Simulation summary

## orthorhombic ordered Sn0.25Si0.75O2 (No. 71)
DFT (PBEsol) results
distance from Si to its farthest first-shell neighbor: 1.968 Å

## rhombohedral MnZnC2O6 (No. 148)
MACE-MPA-0 (machine-learned potential) results
cell volume per atom: 10 A^3/atom

## ferroelectric LiNbO3 (R3c), -2% uniaxial strain along [1-100]
DFT (PBEsol) results
theoretical electronic band gap: 3.5 eV
experimental value: unstrained LiNbO3 (R3c): band gap 4.09 eV (UV absorption edge)

## orthorhombic AlB3N2P2 (No. 38)
DFT (PBEsol) results
ΔEf: -0.2 eV per atom

## monoclinic CHf2O6 (No. 5)
DFT (PBEsol) results
directional harmonic mean hole mass ⟨1/mh*⟩⁻¹: 2.784 m_0

## trigonal HfZrCrN3 (No. 156)
AM05 results
remark: not the ground state; doubtful: it includes the strain energy of another functional's geometry
ΔEf: -1.6 eV per atom

## wurtzite Si0.5Ge0.5
PET-OMat-S (machine-learned potential) results
Voigt–Reuss–Hill shear modulus: 52.20 GPa
polycrystalline Young's modulus (Hill): 126.0 GPa
total-energy difference E − E_Pmma: 13.47 meV/atom
νH: 0.207
HV (empirical estimate): 7.882 GPa
longitudinal sound velocity vl (polycrystalline): 6.089 km s⁻¹

## tetragonal ordered Ba0.5Sr0.5Cu2O2 (No. 119)
DFT (PBEsol) results
cell volume per atom: 15 A^3/atom

## Ga6AsSb5 (Cm), -1% biaxial strain in the (001) plane
PET-MAD-S 1.6 (machine-learned potential) results
strain energy per atom: 1.989 meV/atom
mean in-plane stress σ∥ (positive = tensile): -1.158 GPa

## NiAs-type PtSn (P63/mmc), -1% uniaxial strain along [0001]
DFT (PBEsol) results
cell volume per atom: 20 A^3/atom
experimental value: unstrained PtSn (P63/mmc): volume 19.78 Å³/atom (diffraction)

## hexagonal Ga2AlN3 (No. 186)
PBE+D4 results
CBM effective mass: 0.22 m_0

## trigonal In3Ti2AlO9 (No. 164)
SCAN results
remark: doubtful: it includes the strain energy of another functional's geometry
ΔEf: -2.3 eV per atom

## orthorhombic Ti3CoPd2Ge3 (No. 38)
DFT (PBE) results
lattice constant a: 3.732 Å
b-axis length: 11.46 Å
c-axis lattice parameter: 6.386 Å
mass density: 7.699 g/cm3
average nearest-neighbor distance: 2.496 Å

## tetragonal RbLi2CuO2 (No. 107)
AM05 results
CBM effective mass: 0.69 m_0

## orthorhombic FePtNi6 (No. 25), +0.5% equibiaxial strain in (001)
PET-OMat-S (machine-learned potential) results
cell volume per atom: 12 A^3/atom

## trigonal TiMoN2 (No. 164), P-3m1-type order, 25% pairs of dissimilar atoms
r2SCAN meta-GGA results
remark: doubtful: it includes the strain energy of another functional's geometry
total energy with respect to the Cc-ordered phase: 1.141 meV/atom

## rhombohedral SrSiP (No. 146), cell parameters taken from SrSiAs
DFT (PBEsol) results
remark: doubtful: the average over energy may be far from the value at the Fermi level itself, and can even change the other way
average DOS within approximately ±0.4 eV of the Fermi level: 0.395 states/eV per atom

## CdI2, 2D form, +0.75% equibiaxial in-plane strain
PET-OMat-S (machine-learned potential) results
strain energy per atom: 0.576 meV/atom
average in-plane stress (tensile positive): 0.224 N/m

## tetragonal CoNi2Cu2 (No. 139)
revPBE results
average DOS within approximately ±0.2 eV of the Fermi level: 1.296 states/eV per atom
spin polarization P close to the Fermi level: -72.35 %
largest atomic spin magnetic moment: 1.762 μ_B

## Ca2TiGeN4 (I-4), -1% biaxial strain in the (001) plane
DFT (PBE) results
directional harmonic mean hole mass ⟨1/mh*⟩⁻¹: 2.170 m_0
strain energy per atom: 0.879 meV/atom
mean in-plane stress σ∥ (positive = tensile): -0.963 GPa

## monoclinic ordered Zr0.5Ti0.5Cl4 (No. 3), +1.5% equibiaxial strain in (001)
PBE+D3(BJ) results
remark: doubtful
CBM effective mass: 5.91 m_0

## cubic GaP
AM05 results
incompressibility: 82 GPa
experimental value: bulk modulus 89.3 GPa

## NaLiCl2 (P4/mmm)
DFT (PBE) results
elastic stiffness c33: 50.83 GPa
elastic stiffness c44: 16.08 GPa
νH: 0.244
longitudinal sound velocity vl (polycrystalline): 4.904 km s⁻¹
transverse sound velocity vt of the polycrystalline aggregate: 2.854 km s⁻¹
elastic-constant Debye temperature TD: 345.2 K

## monoclinic AgSbCl4 (No. 12), (100)-plane biaxial strain: +3%, cell clamped out of plane
PBE+D3(BJ) results
average nearest-neighbor distance: 2.685 Å
shortest Cl–neighbor distance in the first coordination shell: 2.645 Å
distance from Cl to its farthest first-shell neighbor: 3.018 Å